Calculated properties

Formula, Symmetry, Case, Theory, Result, experiment
LiAgF4, "C2/m, no. 12", no spin, r²SCAN, average volume per atom 12.2 Å³ per atom, -
CaY2Al3Si3, "P-62m, no. 189", -, r²SCAN, net magnetic moment μ 0.00 Bohr magnetons per atom, -
K5Au4Se8Br, "P4/m, no. 83", -, r²SCAN, average volume per atom 28.7 Å³ per atom, -
YRhSi, "Pnma, no. 62", -, r²SCAN, volumetric mass density 6.77 g cm⁻³; E_hull (compound itself excluded from the hull) -8 meV per atom; atomisation energy per atom 5.85 eV/atom; electronic density of states at the Fermi level N(EF) 0.42 per eV per atom, -
Sr2HfGeO6, "C2/m, no. 12", -, r2SCAN+rVV10, net magnetic moment μ 0.00 Bohr magnetons per atom, -
AgHf2IrTe4, "Fd-3m, no. 227", -, r²SCAN, K0 67 GPa, -
Ba2MnTeO6, "Fm-3m, no. 225", transition: Néel, r2SCAN+U fit to orders, mean-field T_N from exchange constants fitted to magnetic orderings 66 K; paramagnetic Curie temperature θp by total-energy mapping of magnetic orders -183 K; magnon bandwidth W from a fit to the energies of magnetic configurations 13 meV; magnon velocity from energy mapping 8.2 km/s, "Curie-Weiss temperature = -168 K (from the magnetic susceptibility, on a powder)"
HfTiB4, P6/mmm, -, "PBEsol, quasi-harmonic to first order", "αL (directional mean, 300 K, PBEsol) 4.9 10⁻⁶/K; DFT-PBEsol average linear TEC in the range 300–1000 K 6.8 10⁻⁶/K; thermodynamic Gruneisen parameter γth from PBEsol at room temperature 1.34; PBEsol thermal pressure coefficient at room temperature 3.75 MPa/K", -
Sr2Rh, "I4/mcm, no. 140", -, r²SCAN, average volume per atom 30.9 Å³ per atom, -
CaB2O4, "C2/c, no. 15", -, "a learned potential, which relaxed it where DFT didn't", MLFF-relaxed volume 10.87 Å³ per atom; E_form (relaxed and evaluated with an ML potential) -3.036 eV/atom; energy above hull after MLIP-only relaxation 29 meV per atom, -
Cs3Sn3SiCl13, "Pm, no. 6", -, HSEsol, calculated band gap Eg 3.12 eV, -
ScNb3O6, "P6322, no. 182", -, GGA-PBE, average volume per atom 12.1 Å³ per atom, -
V3IrC, "Pm-3m, no. 221", -, r²SCAN, volumetric mass density 9.74 g cm⁻³; atomisation energy per atom 6.19 eV/atom; electronic density of states at the Fermi level N(EF) 0.72 per eV per atom, -
Cs2Cu2SnS4, "C222, no. 21", -, HSEsol, average volume per atom 24.6 Å³ per atom, -
Th2Ir2In, "P4/mbm, no. 127", -, r²SCAN, average volume per atom 23.1 Å³ per atom, -
LuPd3, Pm-3m, -, r²SCAN, volumetric mass density 12.36 g cm⁻³; atomisation energy per atom 5.08 eV/atom; electronic density of states at the Fermi level N(EF) 0.50 per eV per atom, -